Simulation summary

compound	space group	case	theory	remark	mean atomic volume [A^3/atom]	experimental value
ZnO	#216	ε$_{biax}$ = -0.5% in the (111) plane	Tersoff (force field)	-	11.7	unstrained ZnO (P63mc): volume = 11.80 Å³/atom (diffraction)
CdSnPSb	#160	under 4 GPa pressure	SevenNet-0 (machine-learned potential)	doubtful: it relaxed to a cell whose proportions differ from the given one's by over 8%	28.3	-
Ba$_2$ZrSnO$_6$	#123	+3% axial strain in the [001] direction	rigid-ion Morse (force field)	-	14.7	-
NaYS$_2$	#166	-	PET-MAD-S 1.6 (machine-learned potential)	-	22.7	volume = 22.49 Å³/atom (302 K, diffraction)